First-principles data

Zr3Mn2S8 in C2/m by hybrid DFT (HSE06) -> enthalpy of formation -1.52 eV/atom
InTi3 in Pm-3m, Ge at the In position, 1 in 8 by r2SCAN+SOC -> DOS within ~0.4 eV of E_F 1.231 states/eV per atom
ordered Sn0.4Ge0.6Se0.8Te0.2 in Cm, (0 1 0) surface, 6.1 Å film by r2SCAN+SOC (remark: doubtful: it includes the strain energy of another functional's geometry) -> surface formation energy 0.32 J m⁻²
AlDy in Pm-3m by hybrid DFT (HSE06) -> DOS within ~0.2 eV of E_F 3.089 states/eV per atom, spin polarization near the Fermi level -91.78 %, largest on-site spin moment 5.008 μB
NbBiSr2O6 in R3, neutral native O interstitial, 30-atom cell, from the pure elements by hybrid DFT (HSE06) (remark: doubtful: it includes the strain energy of another functional's geometry) -> E_f 0.76 eV
Os2NpSi2 in I4/mmm, (1 0 0) surface, 4.1 Å film by DFT (PBEsol) -> slab thickness between the outermost nuclei 3.235 Å
NiLi2O2, film with its surfaces parallel to the (0001) planes, about 10 Å thick, with Na for the outermost Li by OFR2 -> E_vac − E_F 3.09 eV
Bi2Te2S in P-1 by DFT (r2SCAN) -> calculated largest eigenvalue gap in the neighborhood of the Fermi level 0.681 eV, calculated energy separation between the highest filled and lowest empty states 0.681 eV [expt.: Bi2Te2S (R-3m): band gap 0.22 eV (polycrystal, from the Seebeck coefficient against temperature)]
Sn4Mg2Sr in P-1 by DFT (PBEsol) -> DOS within ~0.4 eV of E_F 0.406 states/eV per atom
CrCu2S4, Au at the Cu position in a sheet, 1 in 8 by DFT (r2SCAN) -> conduction band minimum below the vacuum level 5.16 eV
Ni5CoSi6 in Pmm2, neutral antisite Ni on the Co sublattice, 48-atom cell, from the pure elements by DFT (r2SCAN) -> E_f -0.24 eV
Hf2ZrS4Se2 in P3m1, I substituting for Se (next to 3 Hf), 1 in 8 by DD-r2SCANH -> calculated largest eigenvalue gap in the neighborhood of the Fermi level 0.970 eV, calculated energy separation between the highest filled and lowest empty states 0.000 eV
AlRh2Mg in P4/mmm by PET-OMAD-S (machine-learned potential) -> enthalpy of formation -0.82 eV/atom
NiIrMo2Ge2 in P-4m2 by r2SCAN+rVV10 -> DOS within ~0.2 eV of E_F 0.963 states/eV per atom
ZrHfCSi in P4/mmm, (1 1 0) surface, 10.0 Å film by r2SCAN+SOC -> calculated E_g 0.00 eV
Co2CaSi2 in I4/mmm, (1 0 0) surface, 7.7 Å film by PET-OMat-S (machine-learned potential) -> surface formation energy 1.71 J m⁻²